In3AlS6 in Cm / LDA / calculated band gap 0.8 eV
Li2Be2PSb in P4mm, fixed Li2Be2PAs cell / HSEsol / calculated band gap 0.9 eV
NaSc2BiO6 in R3, 16 GPa / HSE06 / calculated band gap 3.9 eV
SrSc2O4 in Ama2, +1% biaxial strain in (010), no Poisson relaxation / HISS / calculated band gap 5.7 eV
BiSbTe2Br2 in Pm / DD-RSH-CAM / calculated band gap 1.5 eV
Ga2Al3P4As in Imm2, under biaxial strain of +2.4% in the (010) plane / HSE06 / calculated band gap 2.0 eV
YAuIn in P-62m, fixed YPdIn cell / OFR2 / calculated band gap 0.0 eV
TaAu in Pmma / vdW-DF3-opt1 / calculated band gap 0.0 eV
K2O in Pnma / LDA (VWN) / calculated band gap 2.2 eV
LiCdAs in P6_3mc / PBEsol / calculated band gap 0.0 eV
BeGeN2 in I-42d, -0.8% biaxial strain in the (100) plane / DSH / calculated band gap 5.0 eV; vs lab value: unstrained BeGeN2 (Pmc21): band gap = 4.9 eV (powder, diffuse reflectance)
SrAu2SiSSe3 in P1 / PBEsol / calculated band gap 0.7 eV